WC-type NbN by DFT (LDA) (remark: without LO-TO splitting) -> highest phonon wavenumber at q = 0 (without LO–TO splitting) 563 cm^-1
wurtzite MgSe by DFT (PBEsol) (remark: without LO-TO splitting) -> highest phonon wavenumber at q = 0 (without LO–TO splitting) 289 cm^-1
MgGa₂GeN₄ (I4̄), (001) biaxial strain, ε = +1.5% by PET-OMat-S (machine-learned potential) (remark: without LO-TO splitting) -> highest phonon wavenumber at q = 0 (without LO–TO splitting) 649 cm^-1
Al₄PAs₂Sb (Pmm2) by DFT (PBEsol) (remark: without LO-TO splitting) -> highest phonon wavenumber at q = 0 (without LO–TO splitting) 407 cm^-1
hexagonal WSi₂ by revPBE (remark: without LO-TO splitting) -> highest phonon wavenumber at q = 0 (without LO–TO splitting) 409 cm^-1 [experiment: WSi2 (I4/mmm): highest zone-centre phonon 450 cm⁻¹ (film, Raman scattering)]
YCd3 (Fm-3m) by optB88-vdW (remark: without LO-TO splitting) -> highest phonon wavenumber at q = 0 (without LO–TO splitting) 146 cm^-1
rock-salt GaAs, lattice parameters set to AlAs values by DFT (PBEsol) (remark: doubtful; without LO-TO splitting) -> highest phonon wavenumber at q = 0 (without LO–TO splitting) 149 cm^-1 [experiment: unstrained GaAs (F-43m): highest zone-centre phonon 267.5 cm⁻¹ (zone-centre TO phonon)]
LaScO3 (P3m1) by PET-OMat-S (machine-learned potential) (remark: without LO-TO splitting) -> highest phonon wavenumber at q = 0 (without LO–TO splitting) 578 cm^-1
CoAgCu₂ (Cmmm) by MACE-MPA-0 (machine-learned potential) (remark: without LO-TO splitting) -> highest phonon wavenumber at q = 0 (without LO–TO splitting) 231 cm^-1
GeSn5O6 (Cm) by MACE-MPA-0 (machine-learned potential) (remark: without LO-TO splitting) -> highest phonon wavenumber at q = 0 (without LO–TO splitting) 429 cm^-1
Ca₃NP (Pm3̄m) by DFT (LDA) (remark: without LO-TO splitting) -> highest phonon wavenumber at q = 0 (without LO–TO splitting) 406 cm^-1
ZrSiO4 (Cmmm) by BLYP (remark: without LO-TO splitting) -> highest phonon wavenumber at q = 0 (without LO–TO splitting) 797 cm^-1 [experiment: ZrSiO4 (zircon, tetragonal, I41/amd): highest zone-centre phonon 1008 cm⁻¹ (Raman spectroscopy)]
LuAlO₃ (R3c), (0001) biaxial strain, ε = +0.8% by DFT (PBEsol) (remark: without LO-TO splitting) -> highest phonon wavenumber at q = 0 (without LO–TO splitting) 732 cm^-1
wurtzite InSb, +1.5% [0001]/[112̄0] shear strain by DFT (r2SCAN) (remark: without LO-TO splitting) -> highest phonon wavenumber at q = 0 (without LO–TO splitting) 176 cm^-1 [experiment: unstrained InSb (zincblende, F-43m): highest zone-centre phonon 179.6 cm⁻¹ (300 K, polarized micro-Raman)]
CaZn₅O₆ (P3m1) by DFT (r2SCAN) (remark: without LO-TO splitting) -> highest phonon wavenumber at q = 0 (without LO–TO splitting) 620 cm^-1
InGaPAs (P3m1) by DFT (PBEsol) (remark: without LO-TO splitting) -> highest phonon wavenumber at q = 0 (without LO–TO splitting) 338 cm^-1